Ge3Mo2O12 (C2/c, monoclinic)
functional: r²SCAN+rVV10
heat of formation: -1.93 eV per atom

CO4Si3 (C2/c, monoclinic)
functional: r2SCAN
ε_elec from r2SCAN: 2.71

AsGeInSi (I212121, orthorhombic)
functional: r2SCAN
ε_elec from r2SCAN: 14.71

tungsten diselenide (P63/mmc, hexagonal), (0001)-oriented surface
functional: r²SCAN+rVV10
IP: 5.22 eV
experiment: ionisation energy = 5.3 eV ((0001) face, photoemission)

Cs2As6Te (P1)
functional: r²SCAN+rVV10
heat of formation: -0.35 eV per atom

Co2GaSb (P21, monoclinic)
functional: r²SCAN+rVV10
remark: the magnetic order is undecided
maximum local moment m_max: 0.99 μB
magnetisation μ0M: 0.00 T
unsigned degree of spin polarisation at EF: 0.00 %
energy gain of the FM state over the most stable alternative spin configuration: -2 meV per magnetic atom

Ca16O48TeTi15 (P-1, triclinic), spin-unpolarized
functional: r²SCANh
heat of formation: -3.36 eV per atom

BaO6Rb3SrTa (C2, monoclinic), (1 0 -1)-oriented surface
functional: G0W0@r²SCAN, with the vacuum from r²SCAN
G₀W₀ ionization energy (IE) of the lowest-energy facet: 4.73 eV
depth of the G0W0 quasiparticle conduction band edge below the vacuum level: -0.34 eV

TlBO3 (R-3c)
functional: r2SCAN
computed band gap: 1.19 eV

indium monotelluride (C2/m, monoclinic)
functional: r²SCAN+rVV10
volume per atom: 35.5 Å^3/atom
experiment: InTe (Fm-3m): volume = 29.22 Å³/atom (diffraction)

Ir3Ge7 (Im-3m)
functional: r2SCAN
mass density: 10.93 g/cm^3
E_hull (compound itself excluded from the hull): 10 meV atom⁻¹
cohesive energy: 5.08 eV per atom
N(EF): 0.07 per eV per atom

B-type lutetium oxide, (4 0 1)-oriented surface
functional: r2SCAN
surface energy σ: 1.17 J/m²

PaSe4Th (P2/m, monoclinic)
functional: r²SCAN+D4
shear elastic modulus: 13 GPa
modulus of elasticity: 32 GPa

PtZn3 (Pm-3m), (111) surface
functional: r2SCAN
E_vac − EF: 4.78 eV

AsCa2Ge2Mg2O12Y (I41/acd, tetragonal)
functional: r2SCAN
net spin moment: 0.00 Bohr magnetons per atom

CuV2O6 (P21/c), (100) surface
functional: r2SCAN
remark: may be polar
surface energy σ: 1.03 J/m²

Ge2Mg9S8 (R3m, rhombohedral), (0001)-oriented surface
functional: r2SCAN
remark: may be polar
surface energy σ: 0.94 J/m²

FeNi2Te (Amm2, orthorhombic)
functional: r2SCAN
volume per atom: 15.2 Å^3/atom

Al3B5Ga (P-6m2, hexagonal)
functional: r2SCAN
heat of formation: -0.01 eV per atom

N8O24Sr16Ta6TcU (P2, monoclinic)
functional: r2SCAN
maximum local moment m_max: 1.51 μB
magnetisation μ0M: 0.00 T
energy gain of the FM state over the most stable alternative spin configuration: -33 meV per magnetic atom

In2Mo4N3 (P-6m2), neutral In vacancy, In-rich
functional: r2SCAN
formation enthalpy: -0.28 eV

AlLiS3Zn (Cmc21, orthorhombic)
functional: r²SCAN+rVV10
heat of formation: -1.28 eV per atom

GeSi3TaTi (C2, monoclinic)
functional: r2SCAN
volume per atom: 14.6 Å^3/atom

Be4CsP3 (P4/mmm, tetragonal)
functional: r2SCAN
B0: 56 GPa